monoclinic Sc5InN6 [P2/m, monoclinic] by PET-MAD-S 1.6 (machine-learned potential) => energy of formation -1.84 eV per atom
MoTe2, atomically thin sheet, ε_biax = +2% in plane by DFT-LDA => ionization potential 5.24 eV
cubic Li2AgTl [Fm-3m, cubic] by DFT (PBE) => density of states within about 0.2 eV of the Fermi level 0.320 states/eV per atom, mean Fermi velocity 10.61 10⁵ m/s, shear modulus (Hill average) 16.35 GPa, Young's modulus (Hill average) 42.29 GPa, elastic constant C11 42.98 GPa, elastic constant C12 29.68 GPa
CrFePt2Ni4 [Pmmm] by DFT-LDA => net moment 0.75 μB per atom
tetragonal Sr2ZrSnO6 [I4/m, tetragonal], +1.5% (001) biaxial strain by DFT (PBEsol) (remark: doubtful) => hole mass (harmonic mean over directions) 2.144 m_e
NiAs-type AlP [P63/mmc], +1% biaxial strain in the (0001) plane, other dimensions held by DFT (PBEsol) => lowest optical phonon at the zone centre (negative if imaginary) 176.8 cm⁻¹
Cu3Au-type Ag3In by DFT-LDA => volume 17.1 Å³ per atom [experimental value: volume = 17.79 Å³/atom (diffraction)]
rhombohedral ordered Hg0.5Zn0.5Se [R3m, rhombohedral] by DFT (PBE) (remark: without LO-TO splitting) => top optical phonon 202 cm⁻¹